Computed values

Formula  Symmetry  System  experiment  Functional  Remark  Result
cubic rubidium borohydride  F-43m  -  -  rev-vdW-DF2  -  stiffness matrix element C33 37.1 GPa; stiffness matrix element C44 5.3 GPa; stiffness matrix element C66 5.3 GPa
h-terbium indate  -  -  -  LAK  4f levels left out  computed electronic band gap 2.66 eV
sigma-Ta2Al  P42/mnm  -  a = 9.828, c = 5.232 Å (Nb2Al type)  r²SCAN  -  cell length a 9.893 Å; c lattice constant 5.187 Å
orthorhombic chromium monoboride  -  -  -  SCAN  -  spin moment per Cr atom 0.63 Bohr magnetons
NaH (sodium hydride)  Fm-3m  -  a = 4.879 Å (fcc)  HSE  -  cell length a 4.804 Å
La4Cu6MnS10  P-1  -  volume 19.36 Å³/atom (diffraction)  GGA-PBE  -  mean atomic volume 19.5 Å³/atom
L21 InTiPd2  -  -  -  HSE  -  net magnetization 0.20 μB per atom
α-SnSe  Pnma  -  static permittivity 45 (orthorhombic, distorted NaCl)  r2SCANh  -  ε_s 22.6
CsSnI3 (cesium tin iodide)  Pnma  -  -  r2SCANh  it relaxed far from the starting structure  computed min. direct gap 1.22 eV
α-bismuth  -  -  shear modulus 11.8 GPa (291 K), Young's modulus 31.7 GPa (in tension), Poisson's ratio 0.33 (293 K, isotropic solid), C11 63.7 GPa (trigonal, single crystal, 298 K, adiabatic), C12 24.42 GPa (295 K, quoted from Pace et al.), C13 24.7 GPa (single crystal, 295 K)  BLYP  -  isotropic modulus of rigidity 6.24 GPa; isotropic modulus of elasticity E 16.3 GPa; ν (polycrystalline) 0.306; stiffness matrix element C11 48.6 GPa; stiffness matrix element C12 16.1 GPa; stiffness matrix element C13 9.6 GPa
XA-type CoFe2Si  -  -  a = 5.64 Å (polycrystal, 295 K, powder X-ray diffraction)  vdW-DF3-opt2  -  cell length a 5.567 Å
Bi2Ba3TeO9  P-3c1  -  a = 6.183, c = 14.864 Å (diffraction)  r²SCAN  -  cell length a 6.212 Å; c lattice constant 14.819 Å
CuAg3S2  I4_1/amd  -  band gap 1.05 eV (jalpaite, 298 K, direct)  r2SCANh  -  computed min. direct gap 1.04 eV
α-tungsten hexachloride  -  -  volume 25.50 Å³/atom (diffraction)  r2SCAN+rVV10  -  mean atomic volume 25.1 Å³/atom
B1 yttrium nitride  -  -  volume 14.65 Å³/atom (diffraction)  PET-MAD (a learned potential that was trained on r2SCAN), at its own relaxed structure and not DFT's  -  mean atomic volume 14.8 Å³/atom
CoBr2  P-3m1  on the r2SCAN+U+rVV10 structure  -  r2SCAN+U+rVV10 with independent particles and G0W0's gap  -  electronic part of the relative permittivity (ε_el) 4.36